DFT results

r2SCAN+D3(BJ)-ATM run on Hf2 S4 Se2 Zr1 (P1, No. 1), antimony on the zirconium site (Sb_Zr), 1 in 4 finished: calculated widest gap near the Fermi level = 0.810 eV, calculated gap between filled and empty levels = 0.000 eV
evGW@r2SCAN run on Hg4S2SeTe (I-42m), neutral S vacancy, 32-atom cell (remark: doubtful) finished: calculated widest gap near the Fermi level = 0.518 eV, calculated gap between filled and empty levels = 0.518 eV
DFT-HSE06 run on In3Al4AsSb6 (Cm), Ga substituting for Al (site 3 of 4), 1 in 12 finished: calculated widest gap near the Fermi level = 0.412 eV, calculated gap between filled and empty levels = 0.412 eV
DFT-r2SCAN run on Bi3PS3 (P21/m), neutral Bi vacancy (next to 3 P and 3 S), 28-atom cell finished: calculated widest gap near the Fermi level = 0.806 eV, calculated gap between filled and empty levels = 0.000 eV
DFT-r2SCAN run on Mg1 S4 Se4 Zn7 (P1, No. 1), neutral missing selenium atom (V_Se) (site 2 of 4), 32-atom cell finished: calculated widest gap near the Fermi level = 2.414 eV, calculated gap between filled and empty levels = 2.414 eV
optPBE-vdW run on Ge5 Se5 Sn1 Te1 (P3m1, No. 156) finished: calculated widest gap near the Fermi level = 0.330 eV, calculated gap between filled and empty levels = 0.330 eV
DFT-HSE06 run on Al3 Ga4 N7 (R3m, No. 160), oxygen on the nitrogen site (O_N) (site 1 of 7), 4.76% O finished: calculated widest gap near the Fermi level = 2.916 eV, calculated gap between filled and empty levels = 0.000 eV
RS-DDH run on La3 O6 Y1 (P-6m2, No. 187), neutral missing oxygen atom (V_O), 30-atom cell (remark: doubtful: a hybrid seldom loses a moment, so this one has probably kept a false state from its start) finished: calculated widest gap near the Fermi level = 2.178 eV, net spin moment of the cell = 0.000 μB, largest spin moment on one atom = 0.055 μB
DFT-r2SCAN run on Mg4 O8 Si1 Sn1 (P3m1, No. 156), neutral lithium at an interstitial site (Li_i), 42-atom cell finished: calculated widest gap near the Fermi level = 3.579 eV, calculated gap between filled and empty levels = 0.000 eV
DFT (LDA) run on Mg2 N4 Ti1 Zr1 (P2/m, No. 10) finished: calculated widest gap near the Fermi level = 0.504 eV, calculated gap between filled and empty levels = 0.504 eV
B3PW91 run on Ga1 In3 P4 (P-4m2, No. 115), boron on the gallium site (B_Ga), 1 in 4 finished: calculated widest gap near the Fermi level = 1.754 eV, calculated gap between filled and empty levels = 1.754 eV; vs experiment: In0.75Ga0.25P (P63mc): band gap = 1.6 eV (nanostructure, 10 K, photoluminescence assigned to band-to-band emission)
DFT-r2SCAN run on stishovite (SiO2) (P42/mnm), Na substituting for Si, 6.25% Na (remark: doubtful: the moment doesn't fit the electron count, so bands are partly filled on this k-mesh) finished: calculated widest gap near the Fermi level = 5.913 eV, calculated gap between filled and empty levels = 0.000 eV; vs experiment: undoped SiO2 (P42/mnm): optical gap = 8.75 eV (single crystal, 290 K, optical absorption threshold)